First-principles data

* orthorhombic aluminum niobate (AlNbO4) (Pbcn, #60), (010) facet, 11.3 Å thin film: DFT (PBE) ionization energy 6.79 eV
* orthorhombic Ge2N2O (Cmc21, #36), (110) facet, 9.8 Å thin film: DFT (PBEsol) calculated band gap 2.07 eV
* triclinic ordered K2Se1.5S1.5 (P1, #1): DFT (PBEsol) (remark: doubtful) mean electronic relative permittivity 5.458, long-wavelength refractive index (mean over directions) 2.336
* zincblende aluminum arsenide (F-43m, #216), (110) facet, 14.1 Å thin film: MS2 ionization energy 5.63 eV; vs observed: AlAs (F-43m): ionisation energy 6 eV
* cubic lanthanum hexaboride (LaB6) (Pm-3m, #221), (110) facet, 11.7 Å thin film: DFT (PBEsol) mean distance to the nearest neighbour 1.857 Å, distance between the film's outermost nuclei 10.49 Å, shortest distance between two atoms 1.647 Å
* monoclinic Nb5S8 (C2/m, #12), two-dimensional (2D) nanosheet, 1 layer thick: DFT-LDA (remark: doubtful: it includes the strain energy of another functional's geometry) formation energy -1.40 eV/atom
* TiAu, slab model of the (110) surface, ~7 Å thick, outermost Au replaced by Pt: DFT (PBEsol) work function 4.15 eV
* hexagonal NbW2CN2 (P-6m2, #187), (11-20) facet, 7.2 Å thin film: DFT-LDA mean distance to the nearest neighbour 2.099 Å, distance between the film's outermost nuclei 5.669 Å, shortest distance between two atoms 2.015 Å
* CrB-type calcium monosilicide: DFT (PBEsol) density of states within about 0.4 eV of the Fermi level 0.426 states/eV per atom
* BaCaTi2O6 (I-42m): r2SCAN meta-GGA calculated band gap 2.44 eV
* rhombohedral CdSnS3 (R-3, #148), (11-20) facet, 13.2 Å thin film: DFT (PBEsol) (remark: doubtful: it includes the strain energy of another functional's geometry) surface energy 0.50 J/m2
* cubic Al2Ru (Fm-3m, #225), (110) facet, 8.2 Å thin film: DFT (PBEsol) (remark: doubtful: it includes the strain energy of another functional's geometry) surface energy 1.68 J/m2
* monoclinic Nb2W3Mo2 (C2/m, #12), (100) facet, 9.9 Å thin film: DFT (PBE) work function 3.37 eV
* Sc4SeTe5 (Cm), sheet, 1 layer: rVV10 cleavage energy 0.37 J/m2
* rhombohedral Ti4C3N (R-3m, #166), (11-20) facet, 6.0 Å thin film: BLYP work function 2.97 eV
* orthorhombic FePtNi2 (Pmmm, #47), (110) facet, 6.3 Å thin film: DFT-LDA net magnetic moment 1.16 μB/atom
* 2H-zinc sulfide, (10-10) facet, 6.7 Å thin film: PET-OMAD-S (machine-learned potential) surface energy 0.45 J/m2
* monoclinic Al5InAs6 (Cm, #8), (010) facet, 18.3 Å thin film: HSE06 hybrid DFT calculated band gap 1.55 eV
* L12 Pt3Zn (Pm-3m), (111) surface, 8.9 Å film: DFT-LDA surface energy 1.88 J/m2
* CsCdBr3 (P63/mmc): SevenNet-l3i5+D3(BJ) (machine-learned potential) volume 34.6 Å³/atom; vs observed: CsCdBr3 (P63mc): volume 34.87 Å³/atom (293 K, diffraction)
* trigonal NbMoS2Se2 (P3m1, #156), Sb_Mo defect, substituted fraction x = 1/4: r2SCAN+D3(BJ) density of states within about 0.4 eV of the Fermi level 0.452 states/eV per atom
* SnSiO4 (Pc): HSE06@PBE calculated smallest direct gap 5.147 eV
* hexagonal iron telluride: MACE-MPA-0 (machine-learned potential) volume 18.5 Å³/atom; vs observed: volume 17.67 Å³/atom (diffraction)
* orthorhombic ordered W0.5Mo0.5Si2 (Cmmm, #65), (100) facet, 6.7 Å thin film: r2SCAN meta-GGA density of states within about 0.2 eV of the Fermi level 0.569 states/eV per atom
* hexagonal MoSeTe (P63mc, #186): rev-vdW-DF2 formation energy -0.45 eV/atom
* chalcopyrite copper gallium sulfide (I-42d, #122), Hg_Cu defect, substituted fraction x = 1/8: r2SCAN+rVV10 substitution energy 2.40 eV
* hcp nickel (P63/mmc, #194), (0001) facet, 15.9 Å thin film: DFT-LDA density of states within about 0.2 eV of the Fermi level 1.970 states/eV per atom, spin polarisation near the Fermi level -81.62 %, largest spin moment on one atom 0.627 μB
* orthorhombic PtPd3Ni2Si3 (Amm2, #38): r2SCAN meta-GGA calculated band gap 0.00 eV
* Fe3CoPtNi (P3m1), (11-20) surface, 6.0 Å film: DFT-LDA density of states within about 0.2 eV of the Fermi level 1.012 states/eV per atom, spin polarisation near the Fermi level -53.00 %, largest spin moment on one atom 2.710 μB
* monoclinic ordered In0.5Al0.5P (Cm, #8): DFT (PBE) static dielectric constant 12.1
* BaSrZrSnO6 (Pmmm): MACE-MPA-0 (machine-learned potential) volume 14.7 Å³/atom
* monoclinic zirconia (P21/c, #14), (010) facet, 7.8 Å thin film: HSE06@PBE calculated band gap 3.52 eV; vs observed: bulk ZrO2 (P21/c): band gap 5.5 eV